DFT results

Task: estimate the DFT-PBE result for monoclinic NaFe₂F₆ [C2/m, No. 12].
Answer: calculated Eg^dir 0.57 eV

Q: What does hybrid DFT (HSE06) give for tetragonal Tl₃PbF₅ [P4/nmm, No. 129]?
A: The calculated Eg^dir is 3.78 eV.

Q: What does DFT (r2SCAN) give for K2ZnP2 [Cmc21]?
A: The calculated Eg^dir is 1.69 eV.

Q: What does hybrid DFT (HSE06) give for triclinic RbAuBr₃Cl [P-1, No. 2]?
A: The calculated Eg^dir is 2.56 eV.

Task: estimate the hybrid DFT (HSE06) result for cubic Zn₂SiS₄ [Fd-3m, No. 227].
Answer: calculated Eg^dir 1.77 eV, D_calc 3.80 g/cm3 and energy relative to competing phases 271 meV atom⁻¹

Task: estimate the r2SCAN+D4 result for triclinic CH₃PCl₃ [P1, No. 1].
Answer: calculated Eg^dir 3.50 eV

Task: estimate the hybrid DFT (HSE06) result for rhombohedral barium fluorogermanate [R-3m, No. 166].
Answer: calculated Eg^dir 8.51 eV

Q: What does hybrid DFT (HSE06) give for tetragonal caesium tetrafluoroaluminate [P4/mmm, No. 123]?
A: The calculated Eg^dir is 9.89 eV.

Task: estimate the r2SCAN+rVV10 result for monoclinic CrOsBr₈ [P2, No. 3].
Answer: calculated Eg^dir 0.43 eV

Task: estimate the DFT (r2SCAN) result for Rb3GdO3 [Cmce].
Answer: calculated Eg^dir 2.74 eV

Q: What does hybrid DFT (HSE06) give for Hf5Sn2Se12 [C2/m]?
A: The calculated Eg^dir is 1.43 eV.

Task: estimate the hybrid DFT (HSE06) result for tetragonal RbAu₂As [I4₁/amd, No. 141].
Answer: calculated Eg^dir 1.34 eV

Task: estimate the DFT (r2SCAN) result for monoclinic LiFe₄S₅ [P2/c, No. 13].
Answer: calculated Eg^dir 0.93 eV

Task: estimate the hybrid DFT (HSE06) result for InRhO₃ perovskite.
Answer: calculated Eg^dir 2.24 eV

Q: What does hybrid DFT (HSE06) give for trigonal K₂Mg₂Si₂O₇ [P-31m, No. 162]?
A: The calculated Eg^dir is 7.08 eV.

Q: What does hybrid DFT (HSE06) give for monoclinic CaBeVN₃ [P2₁, No. 4]?
A: The calculated Eg^dir is 2.98 eV and the D_calc is 3.51 g/cm3.

Q: What does hybrid DFT (HSE06) give for monoclinic Hg₃SeS₂ [C2, No. 5]?
A: The calculated Eg^dir is 1.80 eV.

Task: estimate the hybrid DFT (HSE06) result for SrSnSiO5 [C2/c].
Answer: calculated Eg^dir 5.27 eV

Q: What does hybrid DFT (HSE06) give for cubic Na₃CoH₆ [Fm-3m, No. 225]?
A: The calculated Eg^dir is 4.43 eV.

Q: What does hybrid DFT (HSE06) give for trigonal RbTbZn₂S₄ [P-3m1, No. 164] (remark: 4f levels left out)?
A: The calculated Eg^dir is 3.16 eV.

Q: What does hybrid DFT (HSE06) give for tetragonal manganese(II) telluride [P4/nmm, No. 129]?
A: The calculated Eg^dir is 2.41 eV.
Experiment gives MnTe (NiAs type, P63/mmc) a smallest direct gap of 1.3 eV (approximate).

Q: What does hybrid DFT (HSE06) give for hexagonal Ra₂BaAg₃P₃ [P-62m, No. 189]?
A: The calculated Eg^dir is 1.12 eV.

Q: What does hybrid DFT (HSE06) give for tetragonal Cs₂GaF₅ [P4/mmm, No. 123]?
A: The calculated Eg^dir is 7.76 eV, the D_calc is 4.03 g/cm3 and the energy relative to competing phases is -10 meV atom⁻¹.

Task: estimate the DFT-PBE result for cubic LiTl₂GaF₆ [Fm-3m, No. 225].
Answer: calculated Eg^dir 4.31 eV

Task: estimate the DFT (r2SCAN) result for ramsdellite manganese(IV) oxide [Pnma, No. 62].
Answer: calculated Eg^dir 1.42 eV
Measurements on MnO2 (pyrolusite, P42/mnm) find a band gap of 0.25 eV.

Task: estimate the DFT-PBE result for rhombohedral Na₃Mo₂Cl₉ [R32, No. 155].
Answer: calculated Eg^dir 1.53 eV

Q: What does hybrid DFT (HSE06) give for rhombohedral CsCuF₆ [R-3, No. 148]?
A: The calculated Eg^dir is 2.96 eV and the D_calc is 3.58 g/cm3.

Task: estimate the HSEsol result for trigonal cadmium(II) bromide [P-3m1, No. 164].
Answer: calculated Eg^dir 4.17 eV and D_calc 5.01 g/cm3
In experiments on CdBr2 (C19, R-3m), the density is 5.192 g/cm³. In experiments on CdBr2 (R-3m), the band gap is 4.5 eV.

Q: What does hybrid DFT (HSE06) give for monoclinic IrSi₃P₃ [Cm, No. 8]?
A: The calculated Eg^dir is 2.53 eV.
Measurements on IrSi3P3 (Cm) find a smallest direct gap of 1.8 eV (powder, diffuse reflectance).

Task: estimate the r2SCAN+U result for triclinic Na₄Co₃Ti₂O₁₀ [P-1, No. 2].
Answer: calculated Eg^dir 2.13 eV

Task: estimate the hybrid DFT (HSE06) result for rhombohedral CeZnAsN [R-3m, No. 166].
Answer: calculated Eg^dir 0.91 eV

Task: estimate the hybrid DFT (HSE06) result for layered caesium antimony iodide.
Answer: calculated Eg^dir 1.87 eV